Computed values

Task: estimate the r2SCAN result for orthorhombic chromium(VI) oxide (CrO3) (Ama2, no. 40).
Answer: crystallographic density D_x 2.82 g/cm³ and atomization energy per atom 4.64 eV atom⁻¹
In the lab, CrO3 (Ama2) shows a density of 2.81 g/cm³ (orthorhombic) and a cohesive energy of 1733.6 kJ/mol (298 K).

Task: estimate the r2SCAN result for LaNi5Si3 (Cmcm).
Answer: net magnetization 0.00 μB/atom

Task: estimate the PBE result for LiVCl3 (Cmcm).
Answer: formation energy from the elements -1.36 eV atom⁻¹

Task: estimate the the Bethe-Salpeter equation (on r2SCAN's bands) result for orthorhombic Rb2PbO3 (Cmc21, no. 36).
Answer: E_b^BSE (lowest singlet exciton) 0.832 eV, splitting between the lowest singlet and the lowest bright exciton 0.000 meV, energy spacing from the lowest singlet exciton (S_1) to the first nondark one 0.000 meV, first bright exciton's total oscillator strength 0.39 per nm³, lowest bright exciton oscillator strength for optimally polarised light 1.2 per nm³ and energy of the lowest singlet exciton relative to the lowest triplet 314.1 meV

Q: What does r2SCAN give for monoclinic CoV2S4 (C2/m, no. 12) (spin-restricted)?
A: The mean atomic volume is 14.3 Å³/atom.

Task: estimate the r2SCAN result for tetragonal K2CuBN2 (I4/mmm, no. 139).
Answer: crystallographic density D_x 2.83 g/cm³, E_hull (compound itself excluded from the hull) 80 meV/atom and atomization energy per atom 4.02 eV atom⁻¹

Q: What does PBE give for cubic UPtAu4 (F-43m, no. 216)?
A: The formation energy from the elements is -0.05 eV atom⁻¹.

Task: estimate the r2SCAN+rVV10 result for monoclinic HgB2O3F2 (C2, no. 5).
Answer: B_0 113 GPa

Q: What does r2SCAN give for RbBeF3 (Pm-3m)?
A: The formation energy from the elements is -2.96 eV atom⁻¹.

Task: estimate the r2SCAN result for tetragonal Na2CdO2 (P42/nmc, no. 137).
Answer: net magnetization 0.00 μB/atom

Q: What does HSE06 give for KIrSe2 (R-3m)?
A: The theoretical energy band gap is 1.96 eV.

Task: estimate the HSEsol result for tetragonal NaAlSiS4 (I-4, no. 82).
Answer: formation energy from the elements -1.12 eV atom⁻¹

Task: estimate the HSE06+D3 result for rhombohedral bismuth trisulfide (Bi2S3) (R-3m, no. 166).
Answer: mean atomic volume 24.8 Å³/atom
As measured, Bi2S3 (Pnma) has a volume of 24.91 Å³/atom (diffraction).

Q: What does r2SCAN+rVV10 give for rhombohedral SrCu4P2 (R-3m, no. 166)?
A: The crystallographic density D_x is 6.21 g/cm³, the atomization energy per atom is 4.12 eV atom⁻¹ and the Fermi-level density of states is 0.234 per eV per atom.

Task: estimate the r2SCAN result for orthorhombic La4BiO4Br (Cmmm, no. 65).
Answer: theoretical derivative of the energy gap with respect to ln V -1.46 eV, dE_g/dP 22.6 meV per GPa and theoretical change in the minimum direct gap per unit volumetric strain -2.00 eV

Task: estimate the r2SCAN+U result for Li2Fe2(PO4)(P2O7) (Cm).
Answer: maximum on-site magnetic moment 3.98 μB, volume magnetization μ_0M 0.00 T and energy gain of the FM state over the most stable alternative spin configuration -7 meV per magnetic atom